First-principles data

| formula | space group | system | functional | remark | result | measured |
|---|---|---|---|---|---|---|
| ordered GaTe0.5Se0.5 | P-6m2 | +1.2% biaxial strain in the (0001) plane | PBE+D3(BJ) | - | volume per atom 27.6 A^3/atom | - |
| AlGaIn2O6 | R3 | +2.25% shear strain between [1-100] and [0001] | PBE | - | total energy per atom referenced to zero strain 1.178 meV/atom; shearing stress (τ) 1.520 GPa | - |
| Mg3Cd2Se3Te2 | R3m | - | MACE-MPA-0 (machine-learned potential) | - | wavenumber of the lowest-lying optical phonon at the Brillouin zone centre (negative if imaginary) 21.26 cm⁻¹ | - |
| SnVS4 | P2/m | -1.6% uniaxial strain along [001] | r2SCAN | - | D(E) averaged from about 0.2 eV below to about 0.2 eV above EF 0.444 states/eV per atom; DOS spin polarization near EF 77.93 %; maximum spin magnetic moment on a single atom 1.207 Bohr magnetons | - |
| Na3As-type tripotassium arsenide | P63/mmc | - | PET-OMAD-S (machine-learned potential) | - | Hill-averaged shear modulus GH 6.55 GPa; VRH Young's modulus 16.89 GPa; elastic stiffness coefficient c11 23.63 GPa; elastic stiffness coefficient c12 11.95 GPa; elastic stiffness coefficient c13 4.71 GPa; elastic stiffness coefficient c33 30.29 GPa | - |
| BaSrTi2O6 (BST 50/50) | Fm-3m | - | PW91 | doubtful: it includes the strain energy of another functional's geometry | formation energy per atom -3.40 eV atom⁻¹ | - |
| CaF2-type cobalt disilicide | - | at 3 GPa | GFN1-xTB (tight binding) | - | volume per atom 13.5 A^3/atom | CoSi2 (Fm-3m) at ambient pressure: volume 12.87 Å³/atom (diffraction) |
| Si5C3Ge2 | R3m | - | LDA | - | volume per atom 13.4 A^3/atom | - |
| Ti3SrBa2O9 | Cmmm | -1% biaxial strain in the (001) plane | r2SCAN | - | longest Ba bond length in the first coordination shell 2.833 Å; out-of-plane strain ε⊥ for the (001) orientation 0.708 % | - |
| KScF4 | I-4m2 | - | PBEsol | - | conduction-band effective mass 2.64 m₀ | - |
| GeSi2N4 | Cc | -2.4% uniaxial strain along [010], other dimensions held | PBE | - | mean nearest-neighbor separation 1.750 Å; shortest Si–neighbor distance in the first coordination shell 1.720 Å; longest Si bond length in the first coordination shell 1.779 Å | - |
| Ta2W3Ge5Si5 | Cm | - | PET-OMAD-S (machine-learned potential) | - | Hill-averaged shear modulus GH 136.3 GPa; VRH Young's modulus 328.1 GPa | - |
| PbSr3F8 | Pm-3m | - | LDA (VWN) | - | direction-averaged hole mass mh (harmonic mean) 2.538 m₀ | - |
| AlGa2BN4 | Pm | - | vdW-DF | - | computed minimum direct energy gap 3.199 eV | - |
| AlGaIn4P6 | Cm | +3% uniaxial strain along [100] | PBE | - | direction-averaged hole mass mh (harmonic mean) 0.137 m₀; total energy per atom referenced to zero strain 4.990 meV/atom; uniaxial tensile stress (negative in compression) 2.187 GPa | - |
| VTaO5 | P2/m | - | PBEsol | - | volume per atom 11.3 A^3/atom | VTaO5 (Pnma): volume 16.19 Å³/atom (diffraction) |
| Al3TaLaSr3O12 | Amm2 | +1.6% uniaxial strain along [100], other dimensions held | MACE-MPA-0 (machine-learned potential) | - | total energy per atom referenced to zero strain 2.567 meV/atom; uniaxial tensile stress (negative in compression) 4.220 GPa | - |
| WS2 (tungsten(IV) sulfide) | - | sheet, -1% biaxial strain in its plane | revPBE | without LO-TO splitting | highest optical phonon frequency at Γ 428 cm⁻¹ | - |
| MoZrLi2O6 | R3 | - | HSE06 | - | computed minimum direct energy gap 4.591 eV | - |
| WNbAs2P2 | Cm | +1.5% uniaxial strain along [001] | r2SCAN | - | longest Nb bond length in the first coordination shell 3.302 Å; average lateral strain -0.485 % | - |
| cubic Ag2O | Pn-3m | - | HSE06 | - | computed Eg 1.19 eV | band gap 1.2 eV (300 K) |
| SnBaO2 | P4mm | - | LDA | - | elastic stiffness coefficient c33 63.24 GPa; elastic stiffness coefficient c44 44.33 GPa; Poisson's ratio (Hill) 0.292 | - |
| CdRb4AsP | R3m | - | PBEsol | - | bulk modulus 15 GPa | - |
| hexagonal close-packed metallic silver | - | -1% biaxial strain in the (0001) plane | SCC-DFTB (tight binding) | - | D(E) averaged from about 0.2 eV below to about 0.2 eV above EF 0.349 states/eV per atom; ⟨vF⟩ 11.31 10⁵ m/s; total energy per atom referenced to zero strain 1.890 meV/atom; direction-averaged in-plane stress σip (positive for tension) -1.215 GPa | - |